First-principles data

formula, symmetry, case, experiment, theory, remark, result
PtSSe, "C2/m, monoclinic", -, -, rev-vdW-DF2, -, length of lattice vector a 11.75 Å; cell parameter along the b axis 3.682 Å; c-axis lattice parameter 6.375 Å; mass per unit volume 8.743 g/cm3; mean nearest-neighbour distance 2.448 Å; β (conventional cell) 122.5 deg
O3-KCrS₂, -, -, a = 3.602 Å, DFT-PBE, -, length of lattice vector a 3.668 Å; c-axis lattice parameter 21.25 Å
Pt₂Si, "I4/mmm, tetragonal", -, -, DFT-PBEsol, -, density of states N(E) averaged over approximately EF ± 0.2 eV 0.255 states/eV per atom; avg. Fermi velocity vF 10.44 10⁵ m/s
ordered In₀.₅Ga₀.₅AlO₃, "R3, rhombohedral", "tin at the aluminum position (SnAl) (site 2 of 2), substitution level 1/8", -, DFT-PBE, -, length of lattice vector a 5.151 Å; c-axis lattice parameter 13.68 Å; avg. dopant–NN distance (6 neighbors) 2.132 Å; change in average atomic volume 3.506 %
Cu₃Sn, -, "(0001)-oriented film, thickness ~8 Å, Ir replacing the outermost Sn atoms", -, DFT-PBEsol, -, mean nearest-neighbour distance 2.564 Å; separation of the outermost nuclei along the surface normal 6.363 Å; nearest-neighbour distance from a substitution site to the rest of the slab 2.544 Å
gamma-InSe, -, -, "hole mass 0.17 m_e (gamma-rhombohedral, along c, quoted measured value from earlier work)", DFT-PBE, doubtful: the gap is so narrow that the bands may be inverted, directionally averaged hole effective mass (harmonic mean) 0.096 m_e
alpha-cristobalite-like CO2, P41212, "(001) surface, 4.2 Å film", -, DFT-r2SCAN, -, electron affinity (EA) 3.47 eV
ordered Ga₀.₈Al₀.₂P₀.₄As₀.₆, "Cm, monoclinic", -, -, GFN1-xTB (tight binding), -, transverse elastic wave velocity in the polycrystal 2.755 km s⁻¹; elastic-constant Debye temperature TD 321.3 K